DFT results

With r2SCAN, we obtain for AlFeBi2O6 (R3) (remark: not the ground state) a total magnetic moment per atom of 0.50 μB/atom. Calculations on B12GeC2 (Cm) (-1.2% uniaxial strain along [001]) with PBEsol yield an energy difference ΔE with respect to the unstrained lattice of 1.810 meV/atom and a uniaxial tensile stress (negative in compression) of -5.695 GPa. Calculations on ZnPbS2 (P3m1) with rVV10 yield a V/N of 26.8 Å^3/atom. With PBE, we obtain for NbVO4 (Pmmm) (ferromagnetic (001) planes stacked antiferromagnetically) a calculated energy band gap of 0.00 eV. Calculations on ordered PtGe0.25Si0.75 (R3m) with PBEsol yield a formation energy of -0.53 eV per atom. When unstrained In0.5Ga0.5P (alloy, F-43m) is measured, the highest zone-centre phonon is 372 cm⁻¹ (infrared transmission). Calculations on CuPt-type In0.5Ga0.5P (ε_biax = -1.2% in the (10-10) plane) with GFN1-xTB (tight binding) (remark: without LO-TO splitting) yield a highest phonon wavenumber at q = 0 (without LO–TO splitting) of 355 cm⁻¹. With r2SCAN, we obtain for BiCuTe2 (R3m) a calculated energy band gap of 0.00 eV. With PBEsol, we obtain for Pb3S2Se (Immm) a formation energy of -0.54 eV per atom. As measured, Al2GaN3 (alloy, P63mc) has a band gap of 4.87 eV (film, optical transmittance and reflectance). With GLLB-SC, we obtain for Al2GaN3 (P3m1) a calculated energy band gap of 4.81 eV. With PET-MAD-S 1.6+D3(BJ) (machine-learned potential), we obtain for tetragonal rutile SnO2 (ε_biax = +0.75% in the (110) plane) a lowest q = 0 optical phonon frequency ν_opt (minus sign if imaginary) of 120.9 cm⁻¹. Calculations on GeSSe (P3m1) with PET-OMAD-S+D3(BJ) (machine-learned potential) yield a G_Hill of 24.79 GPa, an isotropic Young's modulus in the Voigt–Reuss–Hill (VRH) scheme of 63.38 GPa, an elastic stiffness constant C11 of 139.5 GPa, an elastic stiffness constant C12 of 52.23 GPa, an elastic stiffness constant C13 of 22.74 GPa and an elastic stiffness constant C33 of 42.01 GPa. Calculations on PtMnF6 (R-3) with PBE (remark: not the ground state) yield an elastic stiffness constant C44 of 34.18 GPa and a maximum local spin moment of 3.898 Bohr magnetons.